Calculated properties

* GdLuCu2Si2 (P-3m1), 1 + 1 superlattice: SOGGA ΔEf -0.71 eV atom⁻¹
* FeNiCo6Al4 (Pmmm), superlattice, 2/2 stacking: DFT (PBEsol) volume per atom 11.1 Å³/atom
* TiIr (P4/mmm): vdW-DF3-opt1 volume per atom 14.7 Å³/atom; vs experiment: volume 14.74 Å³/atom (diffraction)
* HfNb2N (P4/nmm): HSE06 hybrid DFT ΔEf -0.85 eV atom⁻¹
* Hf2IrPdSi2 (P21/c), superlattice, 2/2 stacking: DFT-LDA (remark: doubtful: it includes the strain energy of another functional's geometry) ΔEf -1.10 eV atom⁻¹
* HfNbCS (P-6m2): vdW-DF-cx (remark: doubtful: it includes the strain energy of another functional's geometry) ΔEf -1.30 eV atom⁻¹
* SrAgAu4 (P-6m2): r2SCAN meta-GGA ΔEf -0.45 eV atom⁻¹
* CsKCAs2 (C2/m), superlattice, 2/2 stacking: r2SCAN meta-GGA (remark: doubtful) hole eff. mass (directional harmonic avg.) 1.124 m_0
* Ca2HfTiSb4 (P21/m), superlattice, 2/2 stacking: HSE06 hybrid DFT (remark: doubtful: it includes the strain energy of another functional's geometry) ΔEf -0.80 eV atom⁻¹
* InSe (Pnnm): r2SCAN meta-GGA electron band mass 0.26 m_0; vs experiment: InSe (phase not stated): electron mass 0.143 m_e
* Ca4Cu3Ag3Ga2 (R-3m), superlattice, 1/1 stacking: DFT (PBEsol) volume per atom 19.1 Å³/atom
* NbVFe (Pmmn), superlattice, 2/2 stacking: DFT (PBEsol) volume per atom 13.4 Å³/atom